Computed values

1. EuTe(001) surface in Fm$\bar{3}$m, no. 225, 15.9 Å slab: DFT (PBEsol) net spin moment 3.49 μB per atom
2. ordered In$_{0.375}$Al$_{0.625}$P in Cm, no. 8, aluminum-site mercury (site 4 of 5), on 1 of 10 sublattice sites: DFT-LDA (remark: doubtful) total spin magnetic moment of the cell 0.218 Bohr magnetons, maximum local spin moment 0.088 Bohr magnetons
3. VTaO$_4$ in Cmmm, no. 65, neutral tantalum monovacancy, simulation box of 24 atoms: DFT (PBE) D(E) averaged from about 0.4 eV below to about 0.4 eV above E$_F$ 0.236 states/eV per atom, spin polarization near the Fermi level 76.96 %, total spin magnetic moment of the cell 2.999 Bohr magnetons, maximum local spin moment 1.004 Bohr magnetons
4. HfSiTe in P4/nmm, no. 129, hafnium-site zirconium, x_Zr = 25%: r2SCAN+D3(BJ) lattice parameter along the a axis 3.645 Å, average bond length at the dopant site (8 nearest neighbors) 2.853 Å, per-atom volume change ΔV/V$_0$ 0.119 %
5. BiSb3Te6 in Cm, neutral Bi-on-Te antisite (next to 2 Sb), 30-atom cell, from the pure elements: PET-OMat-S (machine-learned potential) (remark: doubtful: it includes the strain energy of another functional's geometry) E$_f$ 0.06 eV
6. PbO in Pmn2$_1$, no. 31, atomically thin sheet, 2-layer stack: HSE06@PBE electron affinity 2.54 eV
7. Ti3Ta3Al2C4 in P-3m1, neutral Ti interstitial, 48-atom cell: r2SCAN meta-GGA D(E) averaged from about 0.4 eV below to about 0.4 eV above E$_F$ 0.333 states/eV per atom
8. CuSbS$_2$(100) surface in Pmn2$_1$, no. 31, 5.8 Å slab: DFT (PBE) (remark: doubtful: it includes the strain energy of another functional's geometry) surface energy γ 0.21 J m⁻²
9. B$_6$P$_5$N in P31m, no. 157: PET-MAD-S 1.6 (machine-learned potential) Debye temperature Θ$_D$ from the average sound velocity 1125 K
10. wurtzite CdTe: MACE-MPA-0+D3(BJ) (machine-learned potential) atomic volume 35.1 Å³/atom; vs experimental value: CdTe (F-43m): volume = 34.01 Å³/atom (diffraction)
11. KHgAs(11$\bar{2}$0) surface in P6$_3$/mmc, no. 194, 6.8 Å slab: DFT (PBEsol) electron affinity 3.72 eV
12. Hf$_3$S$_5$Te in R3, no. 146, atomically thin sheet, 2-layer stack: DFT-LDA (remark: doubtful) electron affinity 5.30 eV
13. Sc$_2$Sb$_2$Se$_4$TeS, atomically thin sheet: HSE06 hybrid DFT (remark: doubtful) VBM depth below vacuum 5.17 eV
14. BaSrZn$_2$O$_2$S$_2$(010) surface in Amm2, no. 38, 7.7 Å slab: r2SCAN meta-GGA electron affinity 2.35 eV
15. Zn3SSeTe in P3m1, (11-20) surface, 4.0 Å film: MACE-MPA-0 (machine-learned potential) surface energy γ 0.18 J m⁻²
16. LiH in I4/mmm, no. 139, lithium-site lead, doped at 1 in 27, biaxially strained by -1% in the (001) plane: DFT (PBEsol) lattice parameter along the a axis 2.781 Å, cell parameter along the c axis 4.230 Å, average bond length at the dopant site (6 nearest neighbors) 2.313 Å, per-atom volume change ΔV/V$_0$ 6.243 %
17. HfTi$_2$C$_3$ in P$\bar{3}$m1, no. 164, hafnium-site zirconium, on 1 of 4 sublattice sites: DFT (PBE) substitutional energy 0.27 eV
18. NaLi3Cu4O4 in Imm2: MACE-MPA-0 (machine-learned potential) formation energy from the elements -1.20 eV atom⁻¹
19. NaAgClBr(11$\bar{2}$0) surface in R3m, no. 160, 4.1 Å slab: PET-OMat-S (machine-learned potential) surface energy γ 0.11 J m⁻²
20. antiferrodistortive SrTiO$_3$, titanium-site tin, on 1 of 8 sublattice sites: DFT (PBEsol) substitutional energy 4.85 eV
21. ReSTe in P63mc: PBE+D3(BJ) formation energy from the elements -0.12 eV atom⁻¹
22. Ga$_2$AlAs$_3$ in Cm, no. 8, neutral arsenic on the gallium site, in-plane strain: -1% biaxial, plane: (001), cell size: 30 atoms, μ$_i$ = μ$_i$(pure element): PET-OMat-S (machine-learned potential) E$_f$ 1.95 eV
23. MoTeSe, sheet: r2SCAN meta-GGA electron effective mass 0.58 m₀
24. Li$_4$AgCuBi$_2$ in R3m, no. 160, neutral lithium on the silver site, 32-atom cell, μ$_i$ = μ$_i$(pure element): vdW-DF2 (remark: doubtful: it includes the strain energy of another functional's geometry) E$_f$ -1.02 eV
25. HfSnS$_2$Se$_2$ in P2/m, no. 10: MACE-MPA-0+D3(BJ) (machine-learned potential) (remark: without LO-TO splitting) ω$_{max}$(Γ) 290 cm-1
26. LiAgReI6 in R3, sheet, 1 layer: rev-vdW-DF2 maximum local spin moment 2.224 Bohr magnetons
27. ordered In$_{0.25}$Al$_{0.75}$N(11$\bar{2}$0) surface in P3m1, no. 156, 6.4 Å slab: DFT (PBEsol) VBM depth below vacuum 5.50 eV
28. ordered Hf$_{0.5}$Zr$_{0.5}$O$_2$ in I4$_1$/a, no. 88, neutral hafnium monovacancy, simulation box of 24 atoms: DFT (PBE) theoretical maximum gap around the Fermi energy 3.484 eV, theoretical energy gap between occupied and unoccupied states 0.000 eV
29. Ti$_3$O$_2$(10$\bar{1}$1) surface in R$\bar{3}$c, no. 167, 6.3 Å slab: DFT (PBE) work function 2.81 eV
30. WS$_2$, atomically thin sheet, in-plane strain ε$_{xx}$ = ε$_{yy}$ = +1.2%: DFT (PBE) VBM depth below vacuum 5.74 eV
31. V$_6$BiSb$_3$ in R3m, no. 160: optB86b-vdW (remark: doubtful: it includes the strain energy of another functional's geometry) formation energy from the elements -0.06 eV atom⁻¹
32. ordered Hf$_{0.5}$Ti$_{0.5}$H$_2$ in R$\bar{3}$m, no. 166, hafnium-site zirconium, x_Zr = 25%: DFT (PBE) D(E) averaged from about 0.4 eV below to about 0.4 eV above E$_F$ 0.396 states/eV per atom